Simulation summary

SevenNet-0+D3(BJ) (machine-learned potential) predicts that orthorhombic BeCd₂SeTe₂ (Imm2, No. 44) has a volume of 27 Å³/atom.

r2SCAN meta-GGA gives tetragonal BaNb₇O₉ (P4/mmm, No. 123) a volume of 13 Å³/atom. As measured, BaNb7O9 (P4/mmm) has a volume of 12.86 Å³/atom (diffraction).

DFT (PBEsol) gives orthorhombic Cu₃Ag₂Sn (Amm2, No. 38) (+3.6% strain applied along the [100] axis) a density of states within about 0.2 eV of the Fermi level of 0.284 states/eV per atom, an energy relative to the unstrained cell of 3.462 meV/atom and a uniaxial stress, positive in tension of 1.898 GPa.

r²SCAN+D3(BJ) predicts that alpha-tetrathiafulvalene (C₆H₄S₄) (under 0.5 GPa) has a hole mass (harmonic mean over directions) of 1.920 m_e.